orthorhombic InY₃S₆ in #36 was studied in PET-MAD-S 1.6 (machine-learned potential), where its volume per atom equals 23.6 Å³/atom.
triclinic Se₂S in #1 was studied in r2SCAN+rVV10, where its volume per atom equals 29.4 Å³/atom.
Within DFT (LDA), monoclinic Ge₂TiTe₄ in #12 is found to have a volume per atom of 26.3 Å³/atom.
Within PET-OMat-S (machine-learned potential), cubic GaCo₆MgC₂ in #225 (+1.5% uniaxial strain along [111]) is found to have a volume per atom of 10.6 Å³/atom.
Within hybrid DFT (HSE06), triclinic W₂CuYO₈ in #2 is found to have a volume per atom of 13.0 Å³/atom. In experiments on W2CuYO8 (P1), the volume is 12.59 Å³/atom (diffraction).
Within DFT (PBEsol), Y5P4Sb in R-3m (-1.5% biaxial strain in the (10-10) plane) is found to have a volume per atom of 22.7 Å³/atom.
Ta2Nb3Au in Cmmm was studied in OFR2, where its volume per atom equals 17.5 Å³/atom.
Within hybrid DFT (HSE06), tetragonal Bi₂NiRuTi₂ in #122 is found to have a volume per atom of 19.0 Å³/atom.
cubic TaHfF₆ in #225 was studied in DFT (r2SCAN) (remark: doubtful: a missing or small moment may come from starting with too little spin, or none), where its volume per atom equals 17.5 Å³/atom.
Within LAK, tetragonal Al₂PtRh in #123 is found to have a volume per atom of 14.1 Å³/atom.
monoclinic Ni₂Co₃Mo₅ in #8 (at 10 GPa) was studied in hybrid DFT (HSE06), where its volume per atom equals 12.3 Å³/atom.
Within WC, hexagonal PtBa in #194 is found to have a volume per atom of 29.4 Å³/atom. In experiments on it, the volume is 30.01 Å³/atom (293 K, diffraction).
rhombohedral KNbO3 in R3m was studied in DFT (PBEsol), where its volume per atom equals 12.8 Å³/atom. As measured, KNbO3 (P4mm) has a volume of 12.98 Å³/atom (diffraction).
Within DFT (r2SCAN), tetragonal CdZnTe₂ in #115 (+3% uniaxial strain along [110]) is found to have a volume per atom of 32.0 Å³/atom.
Ca2InGaN2 in P4mm was studied in DFT (r2SCAN), where its volume per atom equals 17.1 Å³/atom.
tetragonal Al₅Ni₂Ti in #139 was studied in DFT (r2SCAN), where its volume per atom equals 13.6 Å³/atom.
Within optB88-vdW, tetragonal SnPb₂SiSb₄ in #82 (at 4.5 GPa) is found to have a volume per atom of 27.6 Å³/atom.
Within MACE-MPA-0 (machine-learned potential), orthorhombic perovskite AlScO₃ is found to have a volume per atom of 9.5 Å³/atom. When it is measured, the volume is 9.30 Å³/atom (diffraction).
Within DFT (r2SCAN), rhombohedral Hf₄N₃ in #166 (+3% biaxial strain in the (0001) plane) is found to have a volume per atom of 13.7 Å³/atom.
rhombohedral CuYF₆ in #148 was studied in PBEsol+U, where its volume per atom equals 12.9 Å³/atom.
tetragonal Ni₃Pt in #139 was studied in DFT (r2SCAN), where its volume per atom equals 11.9 Å³/atom.
orthorhombic MoTa₁₁ in #65 was studied in DFT (PBEsol), where its volume per atom equals 17.4 Å³/atom.
monoclinic Sc₂AgCuS₃Te in #8 was studied in MACE-MPA-0+D3(BJ) (machine-learned potential), where its volume per atom equals 23.6 Å³/atom.
Within DFT (r2SCAN), monoclinic Sn₄CoPd₂ in #12 is found to have a volume per atom of 20.0 Å³/atom.
Within MACE-MPA-0 (machine-learned potential), Nb5Pb in Cmmm (-0.5% biaxial strain in the (010) plane) is found to have a volume per atom of 19.0 Å³/atom.
Sc5SiSe4S in C2/m was studied in DFT (PBEsol), where its volume per atom equals 20.8 Å³/atom.
orthorhombic NbNa₃Se₂Te₂ in #42 was studied in r2SCAN+rVV10+SOC, where its volume per atom equals 28.6 Å³/atom.
La2NiLiSi4 in Amm2 was studied in DFT (PBEsol), where its volume per atom equals 18.2 Å³/atom.
Within DFT (PBEsol), Pd4Cu3Ga in Cmmm (Cmmm order with 42% unlike pairs) is found to have a volume per atom of 13.2 Å³/atom.
tetragonal SnZrPb₂O₆ in #99 was studied in DFT (PBEsol), where its volume per atom equals 14.1 Å³/atom.
Within hybrid DFT (HSE06), ScSF in P4/nmm is found to have a volume per atom of 13.7 Å³/atom.
orthorhombic Ga₃BiN₄ in #25 was studied in PET-OMat-S (machine-learned potential), where its volume per atom equals 13.7 Å³/atom.